{"formula": "hexagonal Ta2VN3", "sg": "#187", "xc": "DFT-LDA", "volume [Å³/atom]": 9.7}
{"formula": "cubic platinum", "sg": "#225", "case": "at 5 GPa", "xc": "GGA-PBEsol", "electron-phonon coupling constant λ": 0.516, "electrons' mean free path at 300 K [nm]": 6.287, "measured": "Pt (Fm-3m) at ambient pressure: electron–phonon coupling constant 0.6 (empirical, from tunnelling, Tc and specific heat)"}
{"formula": "L21 TiCu2Al", "case": "at 8 GPa", "xc": "DFT-LDA", "volume [Å³/atom]": 12.2, "measured": "TiCu2Al (Fm-3m) at ambient pressure: volume 13.66 Å³/atom (diffraction)"}
{"formula": "tetragonal BeZnS2", "sg": "#115", "case": "-1.2% uniaxial strain along [100]", "xc": "HSEsol", "calculated smallest direct gap [eV]": 4.024}
{"formula": "rhombohedral zinc silicon nitride", "sg": "#166", "xc": "GGA-PBEsol", "calculated smallest direct gap [eV]": 2.809}
{"formula": "GaYN2", "sg": "P-4m2", "xc": "PET-OMAD-S (machine-learned potential)", "bulk modulus [GPa]": 136}
{"formula": "HfZrC2", "sg": "P4/mmm", "xc": "GGA-PBE", "volume [Å³/atom]": 12.8}
{"formula": "LaVBN", "sg": "P4/nmm", "xc": "GGA-PBE", "magnetic moment [μB/atom]": 0.12}
{"formula": "rhombohedral In3BN4", "sg": "#166", "xc": "WC", "calculated smallest direct gap [eV]": 0.447}
{"formula": "L12 TiPd3", "case": "-1.6% uniaxial strain along [001]", "xc": "GGA-PBEsol", "resistivity at 300 K [μΩ cm]": 11.5}
{"formula": "rhombohedral perovskite potassium niobium oxide", "case": "at 6 GPa", "xc": "GGA-PBEsol", "lattice constant a [Å]": 5.588, "lattice constant c [Å]": 6.852, "density [g/cm³]": 4.839, "mean distance to the nearest neighbour [Å]": 2.074, "shortest distance from K to its first shell of neighbours [Å]": 2.734, "longest distance from K to its first shell of neighbours [Å]": 2.859, "measured": "KNbO3 (distorted perovskite, Amm2) at ambient pressure: density 4.62 g/cm³"}
{"formula": "orthorhombic Al3P2N", "sg": "#36", "xc": "r²SCAN", "remark": "doubtful: it includes the strain energy of another functional's geometry", "energy of mixing from AlN and AlP in the P63mc structure [meV/atom]": 121.4}
{"formula": "β-cristobalite silicon dioxide", "sg": "#122", "case": "+3% biaxial strain in the (001) plane", "xc": "non-SCC DFTB (tight binding)", "energy relative to the unstrained cell [meV/atom]": 3.186, "mean in-plane stress, positive in tension [GPa]": 1.210}
{"formula": "w-indium(III) nitride", "case": "+2.4% biaxial strain in the (0001) plane, other dimensions held", "xc": "TPSS", "energy relative to the unstrained cell [meV/atom]": 15.16, "mean in-plane stress, positive in tension [GPa]": 6.560}
{"formula": "hexagonal InPd2Sb", "sg": "#187", "xc": "GGA-PBEsol", "remark": "without LO-TO splitting", "highest zone-center phonon [cm-1]": 216}
{"formula": "rhombohedral zinc germanium nitride", "sg": "#166", "case": "-1.2% biaxial strain in the (0001) plane", "xc": "GGA-PBEsol", "elastic constant C13 [GPa]": 103.7, "elastic constant C33 [GPa]": 448.9, "elastic constant C44 [GPa]": 59.07, "energy relative to the unstrained cell [meV/atom]": 5.198, "mean in-plane stress, positive in tension [GPa]": -6.710, "Poisson's ratio (Hill average)": 0.297}